Calculated properties

## Li₄CoCuN₂ (P6/mmm, hexagonal)
r²SCAN+rVV10 results
D_calc: 3.43 g/cm^3
decomposition energy ΔEd (compound minus competing phases): 30 meV per atom
E_coh: 3.49 eV atom⁻¹

## CdInPS (Pmm2, orthorhombic)
DFT (r2SCAN) results
volume per atom: 26 Å³/atom

## Li2CdZnIn2As2P2 (Fmm2)
DFT (r2SCAN) results
net magnetic moment μ: 0.0 Bohr magnetons per atom

## (213)-oriented Sc₂Pt₂SnTe surface (I4̄2d, tetragonal)
DFT (r2SCAN) results
remark: may be polar
E_surf: 1.3 J/m^2

## ordered Mg₀.₇₅Cd₀.₂₅Te (P4̄3m, cubic)
full matrix elements in PBEsol, on HSE06's bands results
hole mobility μh (full matrix elements): 41 cm²/(V s)

## Na2SeO3 (P21/c)
r²SCAN+rVV10 results
formation energy per atom: -1.6 eV atom⁻¹
measured: formation enthalpy -959 kJ/mol (298 K)

## Na₂CaNb₄O₈ (Cmce, orthorhombic)
hybrid DFT (HSE06) results
formation energy per atom: -2.5 eV atom⁻¹

## InSiPS (Pmn2₁, orthorhombic)
r²SCAN+rVV10 results
formation energy per atom: -0.3 eV atom⁻¹

## Ti2AsSe (P63/mmc)
r²SCAN+rVV10 results
maximum local magnetic moment: 0.49 Bohr magnetons
saturation magnetization: 0.00 T
unsigned degree of spin polarisation at EF: 0.00 %
energy of the lowest non-ferromagnetic order relative to the ferromagnetic state: -6 meV per magnetic atom

## Pt2B (P63/mmc), (10-13) surface
DFT (r2SCAN) results
work function Φ: 5.2 eV

## Sr₄Bi₃ (I4̄3d, cubic)
r²SCAN, intrinsic part, bands filled at 300 K results
r²SCAN intrinsic SHC for a spin current polarized along its flow direction: 0 ħ/e S/cm
σSH (r2SCAN): 338 ħ/e S/cm

## TbNbO₄ (terbium niobate) (P2/c, monoclinic)
DFT (r2SCAN) results
formation energy per atom: -3.5 eV atom⁻¹

## Na2AgPS4 (Pmn21)
revTPSS results
D_calc: 2.89 g/cm^3

## LuNiSi3 (Cmmm)
DFT (r2SCAN) results
net magnetic moment μ: 0.0 Bohr magnetons per atom

## TlYO₂ (R3̄m, rhombohedral)
r²SCAN+rVV10 results
volume per atom: 17 Å³/atom

## Ba₂GeAs₂P₂ (I2₁2₁2₁, orthorhombic)
DFT (r2SCAN) results
D_calc: 4.67 g/cm^3
decomposition energy ΔEd (compound minus competing phases): 19 meV per atom
E_coh: 3.78 eV atom⁻¹

## SmHgW2O8 (P-1)
r²SCAN+rVV10 results
volume per atom: 15 Å³/atom

## (210)-oriented Pt₂HgSb surface (Pbcm, orthorhombic)
DFT (r2SCAN) results
work function Φ: 4.7 eV

## W₂ReB₂C₂ (P6₃mc, hexagonal)
DFT (r2SCAN) results
volume per atom: 10 Å³/atom

## CaIn₃Se₄ (Pm3̄m, cubic)
r²SCAN+rVV10 results
formation energy per atom: -1.0 eV atom⁻¹

## Cs₂Hg₂ZnSnSb₄ (Pmn2₁, orthorhombic)
DFT (r2SCAN) results
phonon mean free path at which the normalized cumulative κL reaches 0.5 (BTE with r2SCAN, T = 300 K): 27.4 nm
four-phonon (4ph) share of scattering among the phonons responsible for heat transport at 300 K from the Peierls–Boltzmann equation in r2SCAN: 12.2 %

## Ta2Nb2C3S2 (P-3m1), gap: HSE06
r²SCAN+D4, with independent particles results
thickness for OD 3 at 193 nm: 43 nm
real part of the film's complex refractive index at 193 nm: 2.13
193 nm k value of the film: 2.43

## ordered Mg₀.₅Zn₀.₅GeAs₂ (C2, monoclinic)
hybrid DFT (HSE06) results
computed Eg^dir: 1.31 eV

## L12 titanium trialuminide (Pm3̄m, cubic), spin-orbit: if heavy
isotropic Eliashberg theory in r²SCAN results
superconducting Tc within the isotropic approximation to Eliashberg theory: 0.0 K

## GeNb₂O₆ (Cc, monoclinic)
r²SCANh results
formation energy per atom: -2.5 eV atom⁻¹

## YB₄ (yttrium tetraboride) (P4/mbm, tetragonal)
DFT (r2SCAN) results
D_calc: 4.33 g/cm^3
decomposition energy ΔEd (compound minus competing phases): -115 meV per atom
E_coh: 6.44 eV atom⁻¹
N(EF): 0.10 per eV per atom
measured: density 4.32 g/cm³ (UB4 type, X-ray density)

## K2Cr3Hf4Si3O24 (C2)
DFT (r2SCAN) results
computed band gap: 1.8 eV

## (011̄3)-oriented CaBiTe₄ surface (P3̄m1, trigonal)
DFT (r2SCAN) results
E_surf: 0.3 J/m^2

## YSn₂ (Cmcm, orthorhombic)
rev-vdW-DF2 results
formation energy per atom: -0.7 eV atom⁻¹
measured: formation enthalpy -195 kJ/mol (give or take 0.043, at room temperature, by calorimetry)

## Ta₆InSb (Pm3̄, cubic)
DFT (r2SCAN) results
net magnetic moment μ: 0.0 Bohr magnetons per atom

## Ca3Al2Ge3O12 (I41/acd)
hybrid DFT (HSE06) results
computed band gap: 5.4 eV
measured: Ca3Al2Ge3O12 (garnet, Ia-3d): optical gap 6.0 eV (approximate, absorption edge near 210 nm, diffuse reflectance)

## ordered BeGe₀.₅Si₀.₅N₂ (I4̄, tetragonal)
DFT (r2SCAN) results
net magnetic moment μ: 0.0 Bohr magnetons per atom